{"formula": "BaRhAs", "sg": "P63/mmc, no. 194", "xc": "r2SCAN meta-GGA", "heat of formation [eV/atom]": -0.89}
{"formula": "FeOCl-type TiNBr", "xc": "vdW-DF3-opt2", "calculated bandgap energy [eV]": 0.58}
{"formula": "rhombohedral YOCl", "lab value": "YOCl (P4/nmm): volume = 16.75 Å³/atom (diffraction)", "xc": "optB86b-vdW", "average volume per atom [Å3/atom]": 19.1}
{"formula": "KNiAs", "sg": "P4/nmm", "xc": "r²SCAN+rVV10", "net magnetic moment μ [μB per atom]": 0.00}
{"formula": "Y3Co4", "sg": "Amm2, no. 38", "xc": "GGA-PBE", "ρ_calc [g/cm3]": 6.43, "decomposition energy ΔE_d (compound minus competing phases) [meV/atom]": 20, "cohesive energy of the solid [eV/atom]": 4.84, "electronic density of states at the Fermi level N(E_F) [per eV per atom]": 0.88}
{"formula": "AgCuSe", "sg": "Cmcm", "lab value": "AgCuSe (eucairite, orthorhombic): density = 7.887 g/cm³ (298 K, X-ray density)", "xc": "r²SCAN+rVV10", "ρ_calc [g/cm3]": 7.17, "decomposition energy ΔE_d (compound minus competing phases) [meV/atom]": 61, "cohesive energy of the solid [eV/atom]": 3.42}
{"formula": "LiFePt2", "sg": "P4/mmm, no. 123", "xc": "r2SCAN meta-GGA", "heat of formation [eV/atom]": -0.44}
{"formula": "Hg2Mn2OF6", "sg": "Fd-3m", "xc": "r2SCAN meta-GGA", "remark": "the magnetic order is undecided", "net magnetic moment μ [μB per atom]": 0.84}
{"formula": "Be2CrO4H", "sg": "P-3m1", "xc": "r²SCAN+rVV10", "calculated lowest direct bandgap [eV]": 3.24}
{"formula": "Cs2CuTaSe4", "sg": "C2", "xc": "r²SCAN+rVV10", "heat of formation [eV/atom]": -1.16}
{"formula": "SrNi4P2", "sg": "P42/mnm", "xc": "r2SCAN meta-GGA", "heat of formation [eV/atom]": -0.58}
{"formula": "K2Mg3SiP4", "sg": "C222, no. 21", "xc": "r2SCAN meta-GGA", "ρ_calc [g/cm3]": 2.07, "decomposition energy ΔE_d (compound minus competing phases) [meV/atom]": 29, "cohesive energy of the solid [eV/atom]": 3.19}
{"formula": "AgFeOF2", "sg": "F222, no. 22", "xc": "r²SCAN+U", "calculated lowest direct bandgap [eV]": 1.15}
{"formula": "Pr2CoRuO6", "sg": "P21/c, no. 14", "xc": "r²SCAN+U", "remark": "4f moments left out", "net magnetic moment μ [μB per atom]": 0.00}
{"formula": "K2AgAuCl6", "sg": "P21/c, no. 14", "xc": "r²SCAN+rVV10", "net magnetic moment μ [μB per atom]": 0.00}
{"formula": "NbMoF8", "sg": "Cmmm, no. 65", "xc": "r2SCAN meta-GGA", "ρ_calc [g/cm3]": 4.47, "decomposition energy ΔE_d (compound minus competing phases) [meV/atom]": 117, "cohesive energy of the solid [eV/atom]": 4.83}
{"formula": "MgIrPdAl", "sg": "F-43m, no. 216", "xc": "GGA-PBE", "average volume per atom [Å3/atom]": 14.7}
{"formula": "Hf2TiN4", "sg": "R3m, no. 160", "xc": "r2SCAN meta-GGA", "heat of formation [eV/atom]": -1.74}
{"formula": "La2FeRhO6", "sg": "P21/c, no. 14", "xc": "GGA-PBE", "largest atomic magnetic moment [μ_B]": 3.52, "J_s [T]": 0.00, "energy advantage of parallel spin alignment over the best alternative arrangement [meV per magnetic atom]": -60}
{"formula": "Ti3NiSi8", "sg": "Amm2, no. 38", "xc": "r2SCAN meta-GGA", "net magnetic moment μ [μB per atom]": 0.00}
{"formula": "LiBe2BO4", "sg": "I-42m", "xc": "r2SCAN meta-GGA", "ρ_calc [g/cm3]": 2.99, "cohesive energy of the solid [eV/atom]": 6.08}
{"formula": "Tl3SbS3", "sg": "R3m, no. 160", "lab value": "band gap = 1.78 eV (optical spectroscopy)", "xc": "DD-RSH-CAM with spin-orbit coupling", "calculated bandgap energy [eV]": 1.65}
{"formula": "B2 TiCo", "sg": "Pm-3m, no. 221", "xc": "GGA-PBE", "net magnetic moment μ [μB per atom]": 0.43}
{"formula": "BaFe2O2S2", "sg": "Pmna, no. 53", "case": "transition: Néel", "xc": "PBE force theorem, mean field", "mean-field T_N from force-theorem exchange parameters [K]": 2300}